{"compound": "Mg2SCl2", "space_group": "P-3m1", "method": "HSE06 hybrid DFT", "calculated band gap [eV]": 5.15}
{"compound": "Mg2BiO4", "space_group": "C2/m", "method": "HSE06 hybrid DFT", "calculated band gap [eV]": 0.53}
{"compound": "Bi3LaSe6", "space_group": "P21/m", "method": "HSE06 hybrid DFT", "calculated band gap [eV]": 1.44}
{"compound": "ferroelectric perovskite cadmium titanate", "space_group": "Pna21", "experiment": "CdTiO3 (Pnma): band gap 2.8 eV (powder, diffuse reflectance)", "method": "HSE06 hybrid DFT", "calculated band gap [eV]": 3.99}
{"compound": "CoCu2SiO5", "space_group": "C2/m", "method": "r²SCAN+U", "calculated band gap [eV]": 1.07}
{"compound": "Mg2GeS4", "space_group": "Pnma", "method": "DD-RSH-CAM with spin-orbit coupling", "calculated band gap [eV]": 4.26}
{"compound": "VI2Br", "space_group": "C2/m", "method": "HSE06 hybrid DFT", "calculated band gap [eV]": 1.41}
{"compound": "Pb31CrSe32", "space_group": "Fmm2", "method": "HSE06 hybrid DFT", "calculated band gap [eV]": 0.66}
{"compound": "BeZn2O3", "space_group": "Cc", "method": "DD-r²SCANH with spin-orbit coupling", "calculated band gap [eV]": 4.95}
{"compound": "SrPr4Sn15C", "space_group": "P4/mmm", "system": "no spin", "method": "r2SCAN meta-GGA", "remark": "4f levels left out", "calculated band gap [eV]": 0.00}
{"compound": "Sb2AsS2", "space_group": "C2/m", "method": "evGW0", "calculated band gap [eV]": 0.70}
{"compound": "pyrite-type MgSe2", "space_group": "Pa-3", "method": "G0W0 with spin-orbit coupling", "calculated band gap [eV]": 3.23}
{"compound": "Ti7Zr5O24", "space_group": "Pc", "method": "HSE06 hybrid DFT", "calculated band gap [eV]": 4.89}
{"compound": "CuSc3O", "space_group": "Pm-3m", "method": "r²SCAN+rVV10", "calculated band gap [eV]": 0.00}
{"compound": "ZnCoSi2O6", "space_group": "C2/c", "method": "HSE06 hybrid DFT", "calculated band gap [eV]": 4.68}
{"compound": "NiNd2BaO5", "space_group": "Immm", "method": "HSE06 hybrid DFT", "remark": "4f levels left out", "calculated band gap [eV]": 3.49}